Computed values

When Tl$_{2}$Ga$_{2}$SeS$_{3}$ (Pma2) is calculated with r²SCAN (remark: doubtful: it includes the strain energy of another functional's geometry), the heat of formation is -0.71 eV atom⁻¹.

We ran optB88-vdW on the (110) facet of NbRh (P4/mmm) (film thickness 4.0 Å) (remark: doubtful: it includes the strain energy of another functional's geometry) and found that its surface energy γ is 2.52 J m-2.

We ran r²SCAN on the (11$\bar{2}$0) facet of Ge$_{3}$C (R3m) (film thickness 5.5 Å) and found that its work function φ is 4.76 eV.

When lead replacing bismuth (site 1 of 2) in a sheet of Bi$_{2}$InSbTe$_{6}$ (1 out of 4) is calculated with r²SCAN (remark: doubtful: the moment doesn't fit the electron count, so bands are partly filled on this k-mesh), the total spin magnetic moment of the cell is 0.778 μB and the maximum site-projected spin moment is 0.072 μB.

We ran PBE on the (100) surface of ZrO2 (P42/nmc) (9.0 Å film) and found that its mean nearest-neighbour (NN) spacing is 2.065 Å, its film thickness t from the outermost nuclear positions is 7.391 Å and its shortest interatomic contact is 2.015 Å.

We ran PBEsol on gallium replacing tin in Mg$_{2}$SnSiN$_{4}$ (I$\bar{4}$) (1 out of 4) (remark: doubtful: it includes the strain energy of another functional's geometry) and found that its ΔE$_{sub}$ is 0.51 eV.

When phosphorus replacing nitrogen (site 3 of 4) in Hf$_{8}$N$_{5}$ (P$\bar{4}$m2) (1 out of 10) is calculated with r²SCAN+rVV10, the D(E) averaged from about 0.4 eV below to about 0.4 eV above E$_{F}$ is 0.434 states/eV per atom.

When the (100) facet of layered perovskite LiLaTiO$_{4}$ (film thickness 3.8 Å) is calculated with PBE, the ionization potential is 5.90 eV.

When the (100) facet of TiCuAl$_{4}$ (P4/nmm) (film thickness 4.0 Å) is calculated with PBE, the work function φ is 3.80 eV.

When a sheet of Sn2NBr is calculated with PBE, the lattice constant a is 3.682 Å, the unit cell dimension b is 4.742 Å, the mean nearest-neighbour (NN) spacing is 2.386 Å, the z$_{max}$ − z$_{min}$ of the atomic positions is 8.630 Å and the average nearest-neighbor distance for tin atoms is 2.229 Å.

When the (11$\bar{2}$0) facet of TiNb$_{2}$MoN$_{4}$ (P$\bar{6}$m2) (film thickness 7.3 Å) is calculated with r²SCAN, the D(E) averaged from about 0.2 eV below to about 0.2 eV above E$_{F}$ is 0.644 states/eV per atom.

When the (11-20) surface of YAlN2 (R-3m) (8.0 Å film) is calculated with LDA (remark: doubtful: it includes the strain energy of another functional's geometry), the surface energy γ is 2.37 J m-2.

We ran PBE on the (101) facet of CuO (P4$_{2}$/mmc) (film thickness 10.2 Å) and found that its D(E) averaged from about 0.2 eV below to about 0.2 eV above E$_{F}$ is 0.617 states/eV per atom.

We ran PBE on PtAuSn$_{2}$ (P$\bar{3}$m1) and found that its atomic volume is 22.2 A^3/atom.

We ran PET-OMAD-S (machine-learned potential) on BaPtGe (P2$_{1}$3) and found that its heat of formation is -0.88 eV atom⁻¹.

When barium replacing potassium in KMgP (P4/nmm) (1 out of 8) is calculated with PBEsol, the ΔE$_{sub}$ is 0.27 eV.

We ran LAK on InAlMgO$_{4}$ (R3m) and found that its CBM effective mass is 0.34 m0.

When the (10-10) surface of wurtzite CdTe (P63mc) (12.1 Å film) is calculated with HSE06, the calculated E$_{g}$^dir is 1.968 eV. In experiments on CdTe (wurtzite, P63mc), the band gap is 1.53 eV (nanostructure, micro-photoluminescence).

We ran LDA on BaSrZrTiO6 (F-43m) (remark: doubtful) and found that its m$_{h}$* (harmonic average over directions) is 1.144 m0.

We ran revPBE on Ge8S4TeSe3 (Cm) and found that its CBM effective mass is 0.30 m0.

When S (P3$_{1}$21) is calculated with HSE06@PBE, the calculated VBM–CBM gap is 2.74 eV. When S (Fddd) is measured, the band gap is 2.6 eV (300 K).

When an ultrathin sheet of Sn$_{2}$GeSSe$_{5}$ (Cm) (2 layers thick) is calculated with HSE06@PBE, the calculated VBM–CBM gap is 1.08 eV.

When the (11-20) surface of In5PAs4 (R3m) (8.6 Å film) is calculated with PBE (remark: doubtful: it includes the strain energy of another functional's geometry), the surface energy γ is 0.44 J m-2.

We ran r²SCAN on Cs7KF8 (Fm-3m) and found that its heat of formation is -2.87 eV atom⁻¹.